First-principles data

zinc-blende InSb (F-43m), +3% biaxial strain in the (001) plane by PET-OMat-S (machine-learned potential) -> volume 37.4 Å³ per atom; vs lab value: unstrained InSb (F-43m): volume = 33.85 Å³/atom (diffraction)
B2 YMg (Pm-3m) by PBEsol -> volume 26.5 Å³ per atom; vs lab value: volume = 27.37 Å³/atom (diffraction)
Fe4STe3 (I4mm), at 12 GPa by PBE+D3(BJ) -> volume 16.7 Å³ per atom
HfTa3Si4 (Pmm2), at 2.5 GPa by PBE -> volume 16.3 Å³ per atom
TaWMo2As4 (Pmm2) by r2SCAN -> volume 16.5 Å³ per atom
SnZr2SiO8 (P-42m), at 7.5 GPa by CHGNet 0.3.0 (machine-learned potential) -> volume 10.7 Å³ per atom
EuGe2-type barium silicide, at 1 GPa by PBEsol -> volume 24.2 Å³ per atom; vs lab value: BaSi2 (P-3m1) at ambient pressure: volume = 25.20 Å³/atom (diffraction)
Cd3ZnTe2Se2 (Pm), -1.5% (001) biaxial strain by PBEsol -> volume 28.9 Å³ per atom
TaWMoSi6 (Cm) by SevenNet-0 (machine-learned potential) -> volume 14.0 Å³ per atom
Cd3BiO8 (R-3m) by PBE -> volume 18.0 Å³ per atom
GaAlN2 (I41/amd), at 9 GPa by PBE -> volume 8.8 Å³ per atom
half-Heusler lithium zinc phosphide, +2.25% strain applied along the [110] axis by PET-MAD-S 1.6 (machine-learned potential) -> volume 15.8 Å³ per atom; vs lab value: unstrained LiZnP (F-43m): volume = 16.08 Å³/atom (diffraction)